Computed values

ordered Sn0.5Ge0.5 (F-43m, cubic), pressure: 6 GPa; PBE; cell length a: 6.006 Å; ρ: 5.866 g/cm³; nearest-neighbor distance averaged over all atoms: 2.601 Å; min. Ge–1NN distance: 2.601 Å; longest center-to-vertex distance in the Ge coordination polyhedron: 2.601 Å; volumetric strain: -9.820 %
In3Cu5O4 (P2, monoclinic); PBE; mean atomic volume: 17.3 Å3/atom
TaSbO5 (I4mm), at 5 GPa; PBE; mean atomic volume: 18.0 Å3/atom
LaNi2Sn2 (I4/mmm), at 2 GPa; LDA; mean atomic volume: 19.4 Å3/atom
In3Al2GaSe6, 2D form; WC (remark: doubtful); electron affinity: 4.30 eV
CsVMo2O8 (P-3m1, trigonal); PBEsol; mean atomic volume: 18.4 Å3/atom; vs measured: volume 18.45 Å³/atom (diffraction)
Mn2AuZn (P4/mmm, tetragonal), under uniaxial strain of -1% in the [110] direction; PBEsol; cell length a: 3.146 Å; cell length c: 5.758 Å; ρ: 10.85 g/cm³; nearest-neighbor distance averaged over all atoms: 2.621 Å; min. Mn–1NN distance: 2.595 Å; longest center-to-vertex distance in the Mn coordination polyhedron: 3.146 Å
RbCSeF3 (P21/c, monoclinic); r²SCAN; Debye temperature Θ_D from the average sound velocity: 134.3 K
Hf2WTaO8 (Cmmm, orthorhombic); LDA (remark: doubtful); average nearest-neighbor distance at the 6-coordinate Ta site: 2.027 Å
Hf3Cu4As2 (P-62m, hexagonal); PET-OMAD-S (machine-learned potential) (remark: without LO-TO splitting); highest Γ-point phonon frequency: 239 cm-1
NiTe (P63/mmc, hexagonal), with the lattice vectors of TiTe; AM05 (remark: doubtful); electronic density of states near the Fermi level (within about 0.2 eV): 1.040 states/eV per atom; mean carrier speed at the Fermi energy: 3.389 10⁵ m/s
ordered InSbSe0.5Te2.5 (Cm, monoclinic); revPBE+D3 (remark: doubtful); electronic density of states near the Fermi level (within about 0.2 eV): 0.227 states/eV per atom
ScGe2SbTe5 (P3m1), +1% biaxial strain in the (0001) plane; rev-vdW-DF2; mean atomic volume: 29.5 Å3/atom
YRh2 (Fd-3m), -0.75% biaxial strain in the (001) plane; PBEsol; mean atomic volume: 17.1 Å3/atom; vs measured: unstrained YRh2 (Fd-3m): volume 17.29 Å³/atom (diffraction)
Sr2TiN2F2 (I4/mmm, tetragonal); SevenNet-0 (machine-learned potential) (remark: without LO-TO splitting); highest Γ-point phonon frequency: 438 cm-1
WAg (Cmmm, orthorhombic); EAM (force field); mean atomic volume: 17.0 Å3/atom
Ba2SnTiO6 (Fm-3m, cubic), under uniaxial strain of -1% in the [110] direction; PET-MAD-S 1.6 (machine-learned potential); energy difference ΔE with respect to the unstrained lattice: 1.151 meV per atom; uniaxial tensile stress (negative in compression): -2.766 GPa
Co4B3 (C2/c, monoclinic); LDA; mean atomic volume: 7.8 Å3/atom
Ba2PNbO6 (P4/mmm, tetragonal), with the lattice vectors of Ba2AsNbO6; PBE; electronic density of states near the Fermi level (within about 0.2 eV): 0.059 states/eV per atom
ordered CoNiSi0.5Ge1.5 (Pm, monoclinic), under uniaxial strain of -1% in the [010] direction; MACE-MPA-0 (machine-learned potential); mean atomic volume: 13.0 Å3/atom
cubic perovskite ScLaO3 (Pm-3m, cubic); revPBE; Voigt-Reuss-Hill Poisson ratio ν_VRH: 0.246; aggregate compressional wave velocity V_P: 6.999 km/s; speed of sound (shear waves, polycrystal): 4.062 km/s; Debye temperature Θ_D from the average sound velocity: 559.9 K
MnCoSeTe (P3m1); AM05; magnetic moment per atom: 0.83 μB per atom
ordered W0.25Mo0.75S1.5Se0.5 (Pm, monoclinic), under uniaxial strain of -0.5% in the [010] direction; GFN1-xTB (tight binding) (remark: doubtful: it relaxed to a cell whose proportions differ from the given one's by over 8%); harmonic mean of the directional hole effective masses: 0.983 m0; energy difference ΔE with respect to the unstrained lattice: 0.208 meV per atom; uniaxial tensile stress (negative in compression): -0.753 GPa
Ga3P2As (I-4m2, tetragonal); PBE+D4; formation energy: -0.38 eV atom⁻¹
MgZn2SeTe2 (Cm, monoclinic); r²SCAN; electron effective mass m*: 0.17 m0
perovskite KMgF3; PBEsol; mean atomic volume: 12.8 Å3/atom; vs measured: volume 12.67 Å³/atom (diffraction)
Ti3CN2 (P-3m1, trigonal), (11-20) in-plane biaxial strain of +1%; PBE; energy difference ΔE with respect to the unstrained lattice: 3.404 meV per atom; direction-averaged in-plane stress σ_ip (positive for tension): 5.505 GPa
GdRu2Ge2 (I4/mmm, tetragonal); PBEsol; formation energy: -0.66 eV atom⁻¹
Ga2B2N3As (Pmm2, orthorhombic); rSCAN; electronic density of states near the Fermi level (within about 0.2 eV): 0.154 states/eV per atom
VTa2NbC4 (Pmm2, orthorhombic), under uniaxial strain of -1.5% in the [100] direction; r²SCAN; longest center-to-vertex distance in the C coordination polyhedron: 2.241 Å; average transverse strain: 0.358 %
Li6In5Sn (P3m1, trigonal); SevenNet-0 (machine-learned potential); lowest ω_opt(Γ) (< 0 if imaginary): 14.66 cm-1
ordered Mg0.5Zn0.5O (P3m1, trigonal), under uniaxial strain of -3% in the [0001] direction; GW (G0W0 from LDA); calculated energy band gap: 3.77 eV; vs measured: Mg0.5Zn0.5O (alloy): band gap 4.5 eV (film)